Simulation summary

With vdW-DF-cx, we obtain for delafossite ScCuO2 (space group No. 166) an E_form of -2.60 eV per atom.
With r²SCAN, we obtain for Zr2AuAg (space group P4mm) a phonon resistivity ρ_ph perpendicular to c at room temperature of 15.71 uOhm cm, a 300 K lattice-scattering resistivity along c of 19.05 uOhm cm, an electron-phonon coupling parameter of 0.266 and an electron MFP at room temperature of 8.752 nm.
Calculations on InAl3P2As2 (space group R3m) (at 4 GPa) with PBEsol yield a static relative permittivity of 11.4.
With PET-OMat-S (machine-learned potential), we obtain for Na5 P1 S1 (space group No. 123) a G_H of 25.88 GPa, a VRH Young's modulus of 58.80 GPa, a C11 of 57.76 GPa, a C12 of 10.29 GPa, a C13 of 12.12 GPa and a C33 of 57.70 GPa.
Calculations on FeB-type TiSi (under +1.12% shear between [100] and [010]) with revTPSS yield a mean density of states in a window of roughly ±0.2 eV centred on E_F of 0.289 states/eV per atom, an energy relative to the unstrained structure of 0.976 meV/atom and a τ of 1.923 GPa.
Calculations on Ni1 Pt1 V6 (space group No. 200) with WC (remark: doubtful: it includes the strain energy of another functional's geometry) yield an E_form of -0.29 eV per atom.
With PET-OMAD-S (machine-learned potential), we obtain for ReAlSn (space group P4/nmm) a softest optical mode frequency at q = 0 (negative if unstable) of 99.46 cm⁻¹.
With PBEsol, we obtain for Al4 As2 In1 P3 (space group No. 160) (pressure: 1.5 GPa) a volume per atom of 21.9 A^3/atom.
With PBEsol, we obtain for Cu2Ge3S2Se3 (space group R3m) (at 0.5 GPa) a volume per atom of 17.9 A^3/atom.
Calculations on CdHgSTe (space group Cm) (+2.4% shear strain between [010] and [001]) with HSE12 yield a calculated direct band gap of 0.908 eV, an energy relative to the unstrained structure of 0.998 meV/atom and a τ of 0.443 GPa.
Calculations on In2 Ni1 Pd1 (space group No. 225) with PBEsol yield a volume per atom of 16.1 A^3/atom.
Calculations on LaPd3Au2 (space group P6/mmm) with PBEsol yield a bulk modulus K of 144 GPa.
With PBEsol, we obtain for Ba1 Sr1 Te2 (space group No. 123) an E_form of -1.74 eV per atom.
With CHGNet 0.3.0 (machine-learned potential), we obtain for As2 Ga5 N3 (space group No. 160) ((10-10) in-plane biaxial strain of +2%) a softest optical mode frequency at q = 0 (negative if unstable) of 27.20 cm⁻¹.
With HSE06, we obtain for Au2 Ga1 Y3 (space group No. 123) a C33 of 125.8 GPa, a C44 of 45.85 GPa, a Poisson's ratio (Voigt–Reuss–Hill average) of 0.288, a speed of sound (longitudinal, polycrystalline) of 3.886 km/s, a S-wave velocity of the polycrystalline material of 2.119 km/s and a Debye temperature from elastic constants of 246.9 K.
Calculations on Cl6 K1 Li1 Pd1 (space group No. 149) with PBEsol yield a C13 of 10.29 GPa, a C33 of 18.92 GPa, a C44 of 6.93 GPa, a Poisson's ratio (Voigt–Reuss–Hill average) of 0.307, a speed of sound (longitudinal, polycrystalline) of 3.065 km/s and a S-wave velocity of the polycrystalline material of 1.616 km/s.
Calculations on RhPb2 (space group Fm-3m) with OFR2 yield a volume per atom of 23.7 A^3/atom. Experiment gives RhPb2 (I4/mcm) a volume of 21.64 Å³/atom (diffraction).
Calculations on L12-ordered Fe3Pt (+2.4% (110) biaxial strain, out-of-plane dimension fixed) with r²SCAN yield a softest optical mode frequency at q = 0 (negative if unstable) of 93.77 cm⁻¹.
Calculations on C1 Ge3 Pb6 (space group No. 160) with r²SCAN yield a mean density of states in a window of roughly ±0.2 eV centred on E_F of 0.238 states/eV per atom.
Calculations on KBe4As3 (space group P4/mmm) with MACE-MPA-0+D3(BJ) (machine-learned potential) yield a softest optical mode frequency at q = 0 (negative if unstable) of 61.43 cm⁻¹.
With HISS+SOC, we obtain for Ba1 Se6 W2 (space group No. 12) (remark: doubtful) a reciprocal of the direction-averaged inverse hole effective mass of 0.540 m_e.
With PBEsol, we obtain for Ba3 Ge1 O1 S4 (space group No. 160) an electron effective mass m* of 0.64 m_e.
Calculations on TaNi5 (space group P-62m) (-1.5% uniaxial strain along [0001]) with optB86b-vdW yield a calculated bandgap of 0.00 eV.
Calculations on Ge1 Mg3 O1 (space group No. 221) with SOGGA yield a volume per atom of 14.8 A^3/atom.
With PET-OMAD-S (machine-learned potential), we obtain for Cd1 Mg1 S1 Se1 (space group No. 109) a G_H of 37.70 GPa, a VRH Young's modulus of 96.15 GPa, a largest normal-mode wavenumber at the simulation cell's Brillouin-zone center of 268.9 cm⁻¹, a mixing energy relative to MgCdS2 and MgCdSe2 in the I41/amd structure of 10.61 meV/atom, a Poisson's ratio (Voigt–Reuss–Hill average) of 0.275 and a speed of sound (longitudinal, polycrystalline) of 4.867 km/s.
With SevenNet-l3i5 (machine-learned potential), we obtain for CoNiCu10 (space group C2/m) a volume per atom of 11.6 A^3/atom.
With r2SCAN+rVV10, we obtain for Hf1 N2 Ti3 (space group No. 38) an E_form of -1.47 eV per atom.
With MACE-MPA-0 (machine-learned potential), we obtain for InGaAl2Sb2As2 (space group Cm) a Debye temperature from elastic constants of 233.7 K.
With WC, we obtain for Cd1 Mg1 Y2 (space group No. 99) a mean density of states in a window of roughly ±0.2 eV centred on E_F of 1.143 states/eV per atom and an average band velocity magnitude at E_F of 3.305 10⁵ m/s.
With SevenNet-l3i5 (machine-learned potential), we obtain for Nb2 Ta3 Zn1 (space group No. 123) (remark: without LO-TO splitting) a highest optical phonon frequency at Γ of 194 cm⁻¹.
With r²SCAN, we obtain for HgN2 (space group C2/m) an a of 3.557 Å, a theoretical density of 4.821 g cm⁻³, a mean NN distance of 1.871 Å and a β angle of the conventional unit cell of 96.06 °.
Calculations on Ca1 P1 Zn1 (space group No. 12) (under uniaxial strain of +3% in the [010] direction) with LDA yield a calculated bandgap of 0.59 eV.